Calculated properties

When SbTeI (space group P21/c) is calculated with optB88-vdW, the CBM effective mass is 0.19 m0.
When ordered Ga0.5Al0.5Bi (space group P3m1) is calculated with PET-MAD-S 1.6 (machine-learned potential), the formation energy is 0.00 eV atom⁻¹.
When LiInHf2O6 (space group Pmm2) (at 3 GPa) is calculated with PBEsol, the CBM effective mass is 0.52 m0.
When LaScB2O6 (space group R-3) (+1.5% uniaxial strain along [11-20], other dimensions held) is calculated with vdW-DF-C09, the total energy per atom referenced to zero strain is 2.268 meV per atom and the uniaxial stress (tension positive) is 4.088 GPa.
When strontium oxide (space group P4/nmm) is calculated with RPBE (remark: doubtful: it relaxed to a cell whose proportions differ from the given one's by over 8%), the computed bandgap is 2.00 eV. In the lab, SrO (NaCl type, Fm-3m) shows a band gap of 6.0 eV (approximate).
When ordered Hf0.5Zr0.5 (space group P-3m1) is calculated with PBEsol, the atomic volume is 22.1 Å^3/atom.
When Re4S3Se3Te2 (space group P3m1) is calculated with rev-vdW-DF2, the net magnetic moment μ is 0.03 μ_B/atom.
We ran revPBE on a nanosheet of molybdenum ditelluride and found that its E_vac − E_CBM is 3.82 eV.
We ran RPBE on TaRuBa2O6 (space group P4/mmm) and found that its electronic density of states near the Fermi level (within about 0.2 eV) is 0.288 states/eV per atom, its spin polarisation in the vicinity of the Fermi level is -38.56 % and its maximum spin magnetic moment on a single atom is 0.759 Bohr magnetons.
We ran rSCAN on bcc strontium and found that its electronic density of states near the Fermi level (within about 0.2 eV) is 1.420 states/eV per atom.
We ran PBE on AsSbSeTe2 (space group Imm2) and found that its atomic volume is 28.4 Å^3/atom.
We ran PBEsol on a nanosheet of Sn2HfS5Se (remark: doubtful) and found that its E_vac − E_CBM is 5.62 eV.
When AuCu5Cl6 (space group R3) is calculated with PBE (remark: doubtful: the gap is so narrow that the bands may be inverted), the hole effective mass (harmonic mean over directions) is 0.682 m0.
We ran optB88-vdW on alpha-tin (space group Fd-3m) (remark: without LO-TO splitting) and found that its ω_max(Γ) is 176 cm⁻¹. Experiment gives Sn (diamond cubic (alpha-Sn), Fd-3m) a highest zone-centre phonon of 198 cm⁻¹ (film, 300 K, Raman spectroscopy).
We ran RPBE on W3MoO12 (space group P4) and found that its computed minimum direct band gap is 0.348 eV.
When magnesium silicon arsenide (space group Pna21) is calculated with PBE, the CBM effective mass is 0.12 m0.